Calculated properties

crystal & symmetry & system & theory & remark & result & observed \\
\hline
MoSe2 & P21/m & - & HSE06 hybrid DFT & - & calculated band gap 0.00 eV & MoSe2 (P63/mmc): band gap 1.1 eV (indirect) \\
MnFe2Co & P4mm & - & rev-vdW-DF2 & - & net moment 1.99 μB/atom & - \\
zinc-blende InAs & F-43m & neutral As vacancy, 32-atom cell & DFT (PBEsol) & doubtful & net spin moment of the cell 0.198 μB; largest spin moment on one atom 0.021 μB & - \\
orthorhombic ordered In₀.₅Ga₀.₅N & Pmc2₁ & - & GLLB-SC & - & calculated smallest direct gap 1.336 eV & In0.5Ga0.5N (alloy, wurtzite, P63mc): band gap 1.75 eV (film, 295 K, optical absorption) \\